[HSE] monoclinic Sn₂GeZnS₄ (Pm): calculated band gap = 1.1 eV
[HSE] orthorhombic Ga₂AlP₃ (F222): calculated band gap = 0.0 eV
[r2SCAN+rVV10] hexagonal WMo₃S₂Se₆ (P6̄m2): calculated band gap = 0.5 eV
[GGA-PBEsol] tetragonal Fe₇Pb (I4/mmm): calculated band gap = 0.0 eV
[GGA-PBEsol] trigonal Ag₃AlGa₂S₆ (P31c): calculated band gap = 1.0 eV
[GGA-PBEsol] rhombohedral MnHgTe₂ (R3̄m), AFM ↑↑↓↓: calculated band gap = 0.0 eV
[HSE] Hf3WCo2Ge3 (Amm2), on the lattice of Ti3WCo2Ge3: calculated band gap = 0.0 eV
[PBEsol+DMFT] tetragonal V₂B (I4/mcm), under 20 GPa pressure: calculated band gap = 0.0 eV
[MN12-SX] tetragonal K₂ZrPoO₆ (P4/mmm), 33% unlike-species pairs, P4/mmm ordering: calculated band gap = 0.0 eV
[HSE06@PBE] orthorhombic BaGa₂Te₄ (Cccm): calculated band gap = 1.2 eV
[GGA-PBEsol] beta-quartz germanium(IV) oxide: calculated band gap = 3.2 eV; vs expt.: GeO2 (amorphous): optical gap 5.63 eV
[MGGAC] orthorhombic carbon bisulfide (Pbcn): calculated band gap = 3.8 eV
[GGA-PBEsol] tetragonal HfFe₂B₂ (I4/mmm), ε_biax = +0.75% in the (001) plane: calculated band gap = 0.0 eV
[HSE06+D3(BJ)] 2H-tantalum(IV) telluride: calculated band gap = 0.0 eV; vs expt.: TaTe2 (C2/m): band gap 0 eV (metallic, no gap)
[HSE] Al4SnSe8 (R3m): calculated band gap = 0.7 eV
[vdW-DF-C09] monoclinic BaAuAg (C2/m), under uniaxial strain of -2.25% in the [100] direction: calculated band gap = 0.0 eV